Simulation summary

r2SCAN+rVV10 predicts that YSbI6 (R3) has a volume of 41.8 Å³ per atom.

DFT (r2SCAN) gives YIr5 (P6/mmm) a volume of 17.2 Å³ per atom.

DFT (r2SCAN) gives La2Ti3O9 (I23) a volume of 13.3 Å³ per atom.

DFT (r2SCAN) predicts that Li2MgV4B10F2 (R-3m) has a volume of 9.7 Å³ per atom.

r2SCAN+rVV10 gives TiGeO4 (Cmmm) a volume of 9.8 Å³ per atom.

DFT (r2SCAN) gives Y5RhSn4 (Cmcm) a volume of 26.6 Å³ per atom.

DFT (r2SCAN) predicts that InPO4 (Pnma) has a volume of 12.7 Å³ per atom. In experiments on InPO4 (Cmcm), the volume is 11.75 Å³/atom (diffraction).

DFT (r2SCAN) predicts that Nb2O3 (C2/c) has a volume of 11.3 Å³ per atom.

r2SCAN+rVV10 predicts that NaCaSbTe3 (Cm) has a volume of 31.9 Å³ per atom.

DFT (r2SCAN) gives Ca3MgHfSi3O12 (Ia-3) a volume of 11.4 Å³ per atom.

DFT-PBEsol gives Zr15WO9N16 (R3) a volume of 12.5 Å³ per atom.

DFT (r2SCAN) predicts that Mn3As4 (C2/m) has a volume of 18.1 Å³ per atom.

hybrid DFT (HSE06) predicts that Y11AgNb3ReO28 (P1) has a volume of 13.3 Å³ per atom.

DFT (r2SCAN) gives Ni2Sn (I4/mmm) a volume of 14.2 Å³ per atom.

r2SCAN+rVV10 gives Mg3Cd2Sc10Zr2Te21Se3 (P3m1) (no spin) a volume of 30.9 Å³ per atom.

DFT (r2SCAN) predicts that HfZr2Al12C12 (P3m1) has a volume of 11.8 Å³ per atom.